DFT results

MS1 run on orthorhombic Ti₃TaSi₂Ge₂ [Pmmm, #47] (remark: doubtful: it includes the strain energy of another functional's geometry) finished: formation energy = -0.4 eV/atom
PET-MAD-S 1.6 (machine-learned potential) run on rhombohedral AgAl₄ScSe₈ [R3m, #160] finished: shear modulus (Hill average) = 22.60 GPa, Young's modulus (Hill average) = 61.09 GPa, highest zone-centre vibration of the computed cell = 371.4 cm⁻¹, energy of mixing from Sc5AgSe8 and Al5AgSe8 in the F-43m structure = 17.60 meV/atom, Poisson's ratio (Hill average) = 0.352, longitudinal speed of sound in a polycrystal = 4.592 km/s
PBEsol run on tetragonal Cu₂As [P4/nmm, #129] finished: volume = 14 Å³/atom; vs experiment: volume 14.21 Å³/atom (diffraction)
r²SCAN+D3(BJ)-ATM run on orthorhombic La₅P₄As [Immm, #71] finished: volume = 28 Å³/atom